Computed values

TiHfC2 [Cm, No. 8] by DFT-PBE -> DOS near E_F (about ±0.4 eV) 0.157 states/eV per atom
SnGeRhVTe6, freestanding sheet, +2.4% biaxial strain in its plane by DFT-r2SCAN (remark: doubtful) -> VBM depth below vacuum 5.3 eV
Hf3V2N5 [R-3m] by MACE-MPA-0 (machine-learned potential) -> elastic modulus C44 118.1 GPa, Poisson's ratio (Hill) 0.294, polycrystalline longitudinal elastic wave velocity v_l 5.955 km/s, transverse wave speed c_T in a polycrystalline solid 3.215 km/s, Debye temperature derived from elastic moduli 486.8 K
InAgTeSe [I2_12_12_1, No. 24] by DFT-PBE -> density 5.584 g/cm3, mean distance to the closest neighbouring atom 2.711 Å, unit cell dimension a 6.347 Å, cell length b 6.427 Å, unit cell dimension c 12.52 Å, mean bond length between the Te site and its 4 nearest neighbours 2.812 Å
rutile VO2, spins alternating (110) planes by WC -> net spin moment 0.0 Bohr magnetons per atom
YSiGeNbS8 [I-4m2, No. 119], -2% biaxial strain in the (001) plane by DFT (LDA) -> unit cell dimension a 8.088 Å, unit cell dimension c 7.486 Å, density 3.655 g/cm3, mean distance to the closest neighbouring atom 2.226 Å, shortest Nb nearest-neighbour distance 2.496 Å, maximum first-shell bond length around niobium 2.606 Å
CsCl-type CsAu [Pm-3m] by GLLB-SC -> theoretical minimum direct energy gap 3.508 eV
Hg2SSe [P3m1], +3% biaxial strain in the (0001) plane by DFT-PBE -> strain energy 12.07 meV atom⁻¹, average in-plane stress (σ_xx + σ_yy)/2 (tensile > 0) 2.126 GPa
Mo2Ti2CN3 [P3m1, No. 156] by rev-vdW-DF2 (remark: doubtful) -> DOS near E_F (about ±0.2 eV) 0.635 states/eV per atom, spin polarization near the Fermi level -10.75 %, maximum local spin moment 0.381 Bohr magnetons
Sn2FeTlO6 [P4mm, No. 99] by PBE+U -> formation enthalpy -1.5 eV/atom
Ti5MoC6 [C2/m] by DFT-PBE -> cell volume per atom 10 A^3/atom
NbTa2TiO8 [Cmmm, No. 65] by DFT-PBEsol -> cell volume per atom 11 A^3/atom
Sc3LuLa4O12 [P-1, No. 2], +2% uniaxial strain along [001] by PET-MAD-S 1.6 (machine-learned potential) -> strain energy 2.863 meV atom⁻¹, stress along the uniaxial loading direction (positive for tension) 3.380 GPa
VTaO5 [P2_1/m, No. 11], at 1.5 GPa by DFT-r2SCAN -> unit cell dimension a 3.896 Å, cell length b 3.713 Å, unit cell dimension c 12.38 Å, density 5.784 g/cm3, mean distance to the closest neighbouring atom 1.797 Å, shortest V nearest-neighbour distance 1.600 Å
rhombohedral perovskite AlLaO3, +1% biaxial strain in the (0001) plane by DFT-r2SCAN -> cell volume per atom 11 A^3/atom [experiment: unstrained AlLaO3 (R-3c): volume 11.05 Å³/atom (diffraction)]
PtSn2Hf2Te10 [P3m1, No. 156] by rev-vdW-DF2 -> DOS near E_F (about ±0.4 eV) 0.401 states/eV per atom